Computed values

crystal  space group  case  functional  remark  computed band gap [eV]  experiment
rhombohedral NaLuTe₂  #166  -  HSE06  -  1.95  -
tetragonal K₂HfCl₄Br₂  #87  on the lattice of Rb2HfCl4Br2  evGW0@r²SCAN  -  7.10  -
monoclinic BaHBrCl  #6  -0.5% biaxial strain in the (001) plane  r²SCAN+D4  -  5.60  -
monoclinic Si  #12  -  HSE12s  -  0.77  Si (diamond-type): band gap 1.1 eV (indirect)
triclinic NaGaP₂Se₃S₃  #1  -  r²SCAN+D3(BJ)  -  1.75  -
ScGaAl2N4  Cmmm  at 8 GPa  HSEsol  -  3.37  -
orthorhombic Cu₂GeS₃  #44  -2.25% uniaxial strain along [010]  HSE06  doubtful  0.73  unstrained Cu2GeS3 (Cc): band gap 1.59 eV (exciton photoluminescence)
monoclinic InAl₂Se₃  #12  -  DD-r²SCANH  -  2.58  -
monoclinic P₂Te  #11  -  LDA  -  0.00  -
MgLaY  I4mm  +1.12% shear strain between [110] and [001]  OFR2  -  0.00  -
tetragonal Li₂InAlSe₄  #82  -  rSCAN  -  2.72  -
Sc2S2Se  Immm  -  HSE06  -  2.15  -
monoclinic BaCdH₂O₂At₂  #8  -  DSH  -  3.95  -
hexagonal Ti₆TaAlC₄  #187  -  HISS  -  0.00  -
tetragonal Ag₂InBS₄  #82  on the lattice of Ag2GaBS4  GW (G₀W₀@r²SCAN)  -  2.36  -
trigonal Sr₂YS₃  #164  on the lattice of Ca2YS3  LDA  -  0.00  -
Mg2CdO3  P-3m1  -  HSE06  -  3.64  -
orthorhombic NbPt₂  #71  +3% uniaxial strain along [010]  r²SCAN  -  0.00  -
rhombohedral AuGaS₂  #166  on the lattice of AuAlS2  r²SCANh  -  1.48  -
HP-Bi₂O₃  -  +1.6% biaxial strain in the (0001) plane  r²SCAN+D4  -  2.12  unstrained Bi2O3 (P21/c): band gap 2.8 eV (approximate)
Ca2SF2  I4/mmm  -  PBE0  -  5.11  -
monoclinic Sc₄ZrTi₃In₄  #12  -  GGA-PBEsol  -  0.00  -
CsHF2  R-3m  -  LDA  -  5.92  -
orthorhombic IrCu₃Al₂  #65  -  HSE06  -  0.00  -
monoclinic KLa₂NbO₆  #12  +2% biaxial strain in the (001) plane, other dimensions held  HSE06  -  5.29  -
cubic Mg₆SnO₈  #225  -  LC-ωPBE  -  11.15  -
rhombohedral Cu₃Si₂  #166  -  r²SCAN  -  0.00  -
HP3-SiS₂  -  -  HSE06  -  4.18  -
NbBSe  R-3m  -0.75% uniaxial strain along [1-100]  HSE06+D3(BJ)  -  0.00  -
hexagonal LiBeP  #194  -  N12-SX  -  0.00  -
V2O5  P-1  +2% uniaxial strain along [100], other dimensions held  rVV10  doubtful  1.79  unstrained V2O5 (orthorhombic alpha-V2O5, Pmmn): optical gap 2.47 eV (powder, UV-Vis absorption)
monoclinic AlSiTe₃  #12  +0.5% biaxial strain in the (001) plane  GW (G₀W₀@HSE06)  -  1.94  -